{"formula": "4H-SnS2", "sg": "P63mc", "xc": "PBE+D3(BJ)", "computed band gap [eV]": 1.1, "measured": "band gap 2.22 eV (4-layer polytype, optical absorption)"}
{"formula": "Ba3Sn2TiO9", "sg": "P4/mmm, tetragonal", "case": "+0.8% biaxial strain in the (100) plane", "xc": "r2SCAN", "hole mass (harmonic mean over directions) [m_e]": 1.798, "energy relative to the unstrained cell [meV/atom]": 1.540, "mean in-plane stress, positive in tension [GPa]": 2.563}
{"formula": "Mo2SSe3", "sg": "P-6m2, hexagonal", "case": "+0.75% biaxial strain in the (0001) plane", "xc": "PET-MAD-S 1.6+D3(BJ) (machine-learned potential)", "energy relative to the unstrained cell [meV/atom]": 1.360, "mean in-plane stress, positive in tension [GPa]": 1.432}
{"formula": "Al2PAs", "sg": "Cm, monoclinic", "xc": "PBEsol", "formation energy [eV per atom]": -0.5}
{"formula": "gamma-SnF2", "sg": "P41212", "case": "+2% biaxial strain in the (001) plane, other dimensions held", "xc": "PBEsol", "mean distance to the nearest neighbour [Å]": 2.122, "shortest distance from Sn to its first shell of neighbours [Å]": 2.122, "longest distance from Sn to its first shell of neighbours [Å]": 2.337}
{"formula": "delta-TiCu", "xc": "r2SCAN", "volume [Å³ per atom]": 14, "measured": "volume 14.08 Å³/atom (diffraction)"}
{"formula": "GaZnInO4", "sg": "R3m, rhombohedral", "case": "on the lattice of GaCdInO4", "xc": "PBEsol", "remark": "without LO-TO splitting", "highest zone-center phonon [cm⁻¹]": 534}
{"formula": "L10 NiCu", "case": "+0.5% uniaxial strain along [110]", "xc": "optB88-vdW", "volume [Å³ per atom]": 11}
{"formula": "Sc3Ga3WO12", "sg": "R3", "xc": "PBE", "remark": "doubtful", "electron effective mass [electron masses]": 3.37}
{"formula": "Fe2GaAs", "sg": "P21, monoclinic", "case": "+2% biaxial strain in the (001) plane", "xc": "LDA", "lattice constant a [Å]": 4.632, "lattice constant b [Å]": 4.630, "lattice constant c [Å]": 4.502, "density [g/cm³]": 8.821, "mean distance to the nearest neighbour [Å]": 2.312, "shortest distance from Ga to its first shell of neighbours [Å]": 2.386}
{"formula": "Au2CuSn", "sg": "P4mm", "xc": "PET-MAD-S 1.6 (machine-learned potential)", "formation energy [eV per atom]": 0.0}
{"formula": "MnCu2P", "sg": "I41/amd, tetragonal", "xc": "PBE", "magnetic moment [μB per atom]": 0.0}
{"formula": "Ga2Al4NP5", "sg": "P3m1", "xc": "LAK", "electron effective mass [electron masses]": 0.21}
{"formula": "h-BN", "sg": "P63/mmc, hexagonal", "xc": "HSE06", "computed smallest direct gap [eV]": 4.804, "measured": "BN (hexagonal layered, P63/mmc): smallest direct gap 6.36 eV (film, 300 K, photocurrent excitation spectroscopy)"}
{"formula": "Fe2CoNi", "sg": "Cm, monoclinic", "case": "at 5 GPa", "xc": "PBE", "volume [Å³ per atom]": 11}
{"formula": "Hf2ZrTi2S10", "case": "two-dimensional structure", "xc": "revPBE", "electron affinity [eV]": 5.4}
{"formula": "Ti6V2C5", "sg": "R-3m", "xc": "PBE", "lattice constant a [Å]": 6.056, "lattice constant c [Å]": 14.74}
{"formula": "Y2ScInN4", "sg": "R3m, rhombohedral", "case": "+1.2% biaxial strain in the (11-20) plane", "xc": "PBEsol", "volume [Å³ per atom]": 13}
{"formula": "luzonite AlGa3As4", "sg": "P-43m, cubic", "xc": "GLLB-SC", "computed band gap [eV]": 1.5, "measured": "Ga0.75Al0.25As (alloy, F-43m): band gap 1.81 eV (film, 300 K, direct, reflectivity)"}
{"formula": "ZrCuPb", "sg": "P63/mmc, hexagonal", "case": "+2.4% biaxial strain in the (0001) plane", "xc": "PBE", "volume [Å³ per atom]": 20}
{"formula": "SiGe", "sg": "P63/mmc, hexagonal", "case": "+1.2% uniaxial strain along [11-20]", "xc": "PBEsol", "remark": "without LO-TO splitting", "highest zone-center phonon [cm⁻¹]": 471, "measured": "Si0.5Ge0.5 (diamond-type random alloy, Fd-3m): highest zone-centre phonon 490 cm⁻¹ (film, 300 K, Raman scattering)"}
{"formula": "SOD-MgO", "xc": "LDA", "formation energy [eV per atom]": -2.9, "measured": "MgO (Fm-3m): formation enthalpy -601.7 kJ/mol (298 K, Kubaschewski thermochemical tables)"}
{"formula": "NaAgSe", "sg": "P4/nmm, tetragonal", "xc": "PBE", "volume [Å³ per atom]": 23}
{"formula": "InCuSnBi", "sg": "P3m1, trigonal", "xc": "MACE-MPA-0 (machine-learned potential)", "remark": "without LO-TO splitting", "highest zone-center phonon [cm⁻¹]": 125}
{"formula": "NbReS2Se2", "sg": "R3m, rhombohedral", "case": "+2% biaxial strain in the (0001) plane", "xc": "revTPSS", "remark": "doubtful: the average over energy may be far from the value at the Fermi level itself, and can even change the other way", "density of states within about 0.2 eV of the Fermi level [states/eV per atom]": 0.644}
{"formula": "Ta2GeSi3", "sg": "Amm2", "case": "on the lattice of W2GeSi3", "xc": "PW91", "computed band gap [eV]": 0.0, "measured": "unstrained TaGe0.5Si1.5 (alloy): band gap 0 eV (metallic, no gap)"}
{"formula": "Y2Se2Te", "sg": "I-4m2, tetragonal", "case": "at 6 GPa", "xc": "PET-MAD-S 1.6+D3(BJ) (machine-learned potential)", "volume [Å³ per atom]": 30}
{"formula": "TaNb4P5", "sg": "P-6m2, hexagonal", "xc": "HSE06", "computed band gap [eV]": 0.0}
{"formula": "chalcopyrite CuGaS2", "xc": "r2SCAN0", "computed smallest direct gap [eV]": 2.805, "measured": "band gap 2.43 eV"}
{"formula": "2H-CuAlO2", "sg": "P63/mmc, hexagonal", "case": "at 15 GPa", "xc": "PBEsol", "remark": "without LO-TO splitting", "highest zone-center phonon [cm⁻¹]": 901, "measured": "CuAlO2 (rhombohedral delafossite, R-3m) at ambient pressure: highest zone-centre phonon 767.2 cm⁻¹ (Raman spectroscopy)"}
{"formula": "CrNbS4", "sg": "Cmmm, orthorhombic", "case": "-1.5% biaxial strain in the (001) plane", "xc": "PBEsol", "density of states within about 0.2 eV of the Fermi level [states/eV per atom]": 0.511, "spin polarisation near the Fermi level [%]": 21.79, "largest spin moment on one atom [μB]": 2.218, "energy relative to the unstrained cell [meV/atom]": 5.301, "mean in-plane stress, positive in tension [GPa]": -3.008}
{"formula": "Fe6CoPt", "sg": "P4/mmm, tetragonal", "xc": "PBEsol", "magnetic moment [μB per atom]": 2.3}